DFT results

Fe5Al3 [P4/mbm] was studied in r2SCAN, where its net spin moment equals 0.00 Bohr magnetons per atom.

RhSbAs [P21/c] was studied in r2SCAN, where its net spin moment equals 0.00 Bohr magnetons per atom.

ZnGa2GeAs4 [I-42m] was studied in r2SCAN, where its net spin moment equals 0.00 Bohr magnetons per atom.

Mn2FeGa [Imm2] was studied in r2SCAN, where its net spin moment equals 0.00 Bohr magnetons per atom. Measurements on Mn2FeGa (tetragonal Heusler (D0_22-type), I4/mmm) find a saturation moment per atom of 0.1775 μB (5 K, magnetometry).

Within r2SCAN, RbCu4S3 [P4/mmm] is found to have a net spin moment of 0.00 Bohr magnetons per atom.

Within r2SCAN, Ni2MnGa [I4/mmm] is found to have a net spin moment of 1.18 Bohr magnetons per atom. When Ni2MnGa (Fm-3m) is measured, the saturation moment per atom is 1.05 μB.

Within r²SCANh, CuPN2 [I-42d] is found to have a net spin moment of 0.00 Bohr magnetons per atom.

LaRuSi2 [P21/m] was studied in r2SCAN, where its net spin moment equals 0.00 Bohr magnetons per atom.

BaYAgTe3 [Cmcm] was studied in HSE06+D3, where its net spin moment equals 0.00 Bohr magnetons per atom.

La6Ir2O [P21/c] was studied in r2SCAN, where its net spin moment equals 0.00 Bohr magnetons per atom.

Within r²SCAN+rVV10, La3SiI3 [I4132] is found to have a net spin moment of 0.00 Bohr magnetons per atom.

CaLaCuFeO6 [Pc] was studied in r2SCAN, where its net spin moment equals 0.20 Bohr magnetons per atom.

V5GaC2 [Amm2] was studied in r2SCAN, where its net spin moment equals 0.00 Bohr magnetons per atom.

Mn3Fe [Immm] was studied in r2SCAN (remark: the magnetic order is undecided), where its net spin moment equals 0.00 Bohr magnetons per atom.

TaMo2 [I4/mmm] was studied in r2SCAN, where its net spin moment equals 0.00 Bohr magnetons per atom.

CaAg4Al2 [I4/mmm] was studied in r2SCAN, where its net spin moment equals 0.00 Bohr magnetons per atom.

Within r²SCAN+U, CoMn2O4 [I41/amd] (remark: the magnetic order is undecided) is found to have a net spin moment of 0.00 Bohr magnetons per atom. As measured, CoMn2O4 (spinel) has a saturation moment per atom of 0.014 μB (4 K).

RbCaH3 [Pm-3m] was studied in r2SCAN, where its net spin moment equals 0.00 Bohr magnetons per atom.

Within r²SCAN+rVV10, HfZrO4 [P-1] is found to have a net spin moment of 0.00 Bohr magnetons per atom.

Fe4CoGa [P3m1] was studied in r2SCAN, where its net spin moment equals 2.11 Bohr magnetons per atom.

Within r2SCAN, Sc3S2 [R-3m] (remark: the magnetic order is undecided) is found to have a net spin moment of 0.00 Bohr magnetons per atom.

Within r2SCAN, Cs2PtAs2 [Cmcm] is found to have a net spin moment of 0.00 Bohr magnetons per atom.

Sr3AlO4F [I4/mcm] was studied in r2SCAN, where its net spin moment equals 0.00 Bohr magnetons per atom.

Within r²SCAN+U, MgV5O10 [P1] is found to have a net spin moment of 0.44 Bohr magnetons per atom.